Computed values

Ag1 Al1 Ru3 Ta3 (Pmm2) by DFT-HSE06 -> theoretical energy gap 0.0 eV
As2 B1 Ga2 P1 (Imm2), +3% biaxial strain parallel to (001) by GW (G0W0@r2SCAN) -> theoretical energy gap 0.9 eV
C8H24Cl2AuN4O8 (P-1) by DFT-PBEsol (remark: doubtful: the cells may be in different spin or electronic states, so their differences needn't come from the stated change) -> theoretical energy gap 0.0 eV
Bi2 P1 Sc4 Se1 (P4/mmm) by PET-OMat-S (machine-learned potential) -> formation energy per atom -1.0 eV/atom
Fe5 Pt2 Rh1 (I4/mmm), -1% biaxial strain parallel to (001) by DFT-PBEsol (remark: doubtful) -> energy difference ΔE with respect to the unstrained lattice 2.059 meV atom⁻¹
Be5Fe (F-43m), -3% uniaxial strain along [001] by optB88-vdW+SOC -> net magnetization 0.2 Bohr magnetons per atom
C1 Ga1 Nb2 (R-3m), using the V2GaC cell parameters by HSE12s -> density of states within about 0.2 eV of the Fermi energy 0.304 states/eV per atom, average electron speed at the Fermi level 6.935 10⁵ m/s
C14H14N4O6 (P-1) by HSE06+D3(BJ) (remark: doubtful: it includes the strain energy of another functional's geometry) -> formation energy per atom -0.4 eV/atom
Ir2 S1 Se1 Sn2 (Pc), -2.4% biaxial strain parallel to (010) by SevenNet-0 (machine-learned potential) -> atomic volume 20 A^3/atom
RuCuAl3 (I4mm) by SevenNet-0 (machine-learned potential) -> atomic volume 14 A^3/atom
LiNbIrAl (P-42m) by MN15-L -> density of states within about 0.4 eV of the Fermi energy 0.227 states/eV per atom
CdZn3Se4 (I-42m) by DD-r2SCANH -> theoretical lowest direct bandgap 2.407 eV [measured: CdZn3Se4 (alloy, F-43m): band gap = 2.46 eV (film, 15 K, photoluminescence)]